First-principles data

CsMn4AsSe3 (Amm2) / DFT-HSE06 / max. atomic moment: 4.29 Bohr magnetons / μ_0M_s: 0.00 T / FM stabilisation energy against the most favourable competing order: -278 meV per magnetic atom
triclinic MnFeO3 (P1) / DFT-r2SCAN / max. atomic moment: 3.71 Bohr magnetons / μ_0M_s: 0.00 T / FM stabilisation energy against the most favourable competing order: -174 meV per magnetic atom
rhombohedral K2Co(SeO3)2 (R-3m) / r2SCAN+U / max. atomic moment: 2.65 Bohr magnetons / μ_0M_s: 0.00 T / FM stabilisation energy against the most favourable competing order: -5.4 meV per magnetic atom
NaIr4Ga2 (P42/mnm) / DFT-r2SCAN / max. atomic moment: 0.36 Bohr magnetons / μ_0M_s: 0.16 T / absolute value of the spin polarization at EF: 28 % / FM stabilisation energy against the most favourable competing order: 10 meV per magnetic atom
tetragonal Gd5Pd2Bi (I4/mcm) / DFT-PBE / max. atomic moment: 7.05 Bohr magnetons / μ_0M_s: 0.40 T / absolute value of the spin polarization at EF: 2 % / FM stabilisation energy against the most favourable competing order: -1 meV per magnetic atom
tetragonal Ag2NdO4 (I4_1/a) / DFT-PBE (remark: 4f moments left out) / max. atomic moment: 0.14 Bohr magnetons / μ_0M_s: 0.08 T / absolute value of the spin polarization at EF: 24 % / FM stabilisation energy against the most favourable competing order: 4 meV per magnetic atom
tetragonal ordered Mg0.8Zn0.2Zr (P4/mmm) / DFT-r2SCAN / max. atomic moment: 0.56 Bohr magnetons / μ_0M_s: 0.00 T / absolute value of the spin polarization at EF: 0.0 % / FM stabilisation energy against the most favourable competing order: 0.0 meV per magnetic atom
Th3MnBi4N2 (P4/nmm) / DFT-r2SCAN / max. atomic moment: 4.22 Bohr magnetons / μ_0M_s: 0.00 T / absolute value of the spin polarization at EF: 0.0 % / FM stabilisation energy against the most favourable competing order: -270 meV per magnetic atom
orthorhombic NiRh2O4 (Imma) / r2SCAN+U / max. atomic moment: 1.63 Bohr magnetons / μ_0M_s: 0.00 T / FM stabilisation energy against the most favourable competing order: -5.1 meV per magnetic atom
trigonal Fe(OH)2 (P-3m1) / r2SCAN+U+rVV10 / max. atomic moment: 3.52 Bohr magnetons / μ_0M_s: 0.00 T / FM stabilisation energy against the most favourable competing order: -1 meV per magnetic atom [observed: ordered moment 3.5 μB (for Fe, 10 K, neutron powder diffraction)]
Sc2TiCrC4 (Immm) / DFT-PBE / max. atomic moment: 0.85 Bohr magnetons / μ_0M_s: 0.00 T / absolute value of the spin polarization at EF: 0.0 % / FM stabilisation energy against the most favourable competing order: -18.9 meV per magnetic atom
orthorhombic Cu2PtCl6 (Pnnm) / r2SCAN+rVV10 / max. atomic moment: 0.56 Bohr magnetons / μ_0M_s: 0.00 T / FM stabilisation energy against the most favourable competing order: -7 meV per magnetic atom
Fe2SiN3 (Cmc21) / DFT-r2SCAN / max. atomic moment: 3.25 Bohr magnetons / μ_0M_s: 0.00 T / absolute value of the spin polarization at EF: 0.0 % / FM stabilisation energy against the most favourable competing order: -270 meV per magnetic atom
monoclinic CoMnO3(OH) (Pm) / r2SCAN+U / max. atomic moment: 2.58 Bohr magnetons / μ_0M_s: 0.00 T / FM stabilisation energy against the most favourable competing order: -7 meV per magnetic atom
orthorhombic NiScTaO5 (Cmc2_1) / DFT-PBE / max. atomic moment: 1.53 Bohr magnetons / μ_0M_s: 0.00 T / FM stabilisation energy against the most favourable competing order: -7 meV per magnetic atom
rhombohedral Mn7Cl12 (R-3m) / r2SCAN+U+rVV10 (remark: the magnetic order is undecided) / max. atomic moment: 4.50 Bohr magnetons / μ_0M_s: 0.41 T / FM stabilisation energy against the most favourable competing order: -90 meV per magnetic atom
cubic FeIr (Pm-3m) / DFT-r2SCAN / max. atomic moment: 3.35 Bohr magnetons / μ_0M_s: 0.00 T / absolute value of the spin polarization at EF: 0.0 % / FM stabilisation energy against the most favourable competing order: -138 meV per magnetic atom
cubic CuF3 (Pm-3m) / DFT-r2SCAN / max. atomic moment: 1.07 Bohr magnetons / μ_0M_s: 0.00 T / FM stabilisation energy against the most favourable competing order: -326 meV per magnetic atom
tetragonal NiMnI2 (P-4m2) / r2SCAN+rVV10 / max. atomic moment: 4.07 Bohr magnetons / μ_0M_s: 0.00 T / FM stabilisation energy against the most favourable competing order: -20 meV per magnetic atom
orthorhombic Ba2Mn3CoAs4 (Ibam) / DFT-r2SCAN / max. atomic moment: 3.91 Bohr magnetons / μ_0M_s: 0.00 T / absolute value of the spin polarization at EF: 0.0 % / FM stabilisation energy against the most favourable competing order: -264 meV per magnetic atom
rhombohedral CrMoO3 (R-3) / r2SCAN+U / max. atomic moment: 2.42 Bohr magnetons / μ_0M_s: 0.00 T / FM stabilisation energy against the most favourable competing order: -171 meV per magnetic atom
orthorhombic KU2O6 (P2_12_12_1) / r2SCAN+U / max. atomic moment: 0.89 Bohr magnetons / μ_0M_s: 0.00 T / FM stabilisation energy against the most favourable competing order: -4 meV per magnetic atom
tetragonal Mg(O2)2 (I4/mmm) / r2SCAN+rVV10 (remark: the magnetic order is undecided) / max. atomic moment: 0.33 Bohr magnetons / μ_0M_s: 0.00 T / absolute value of the spin polarization at EF: 0.0 % / FM stabilisation energy against the most favourable competing order: -2 meV per magnetic atom
LiNi2F6 (Cmmm) / r2SCAN+U (remark: the magnetic order is undecided) / max. atomic moment: 1.55 Bohr magnetons / μ_0M_s: 0.25 T / absolute value of the spin polarization at EF: 100 % / FM stabilisation energy against the most favourable competing order: -2 meV per magnetic atom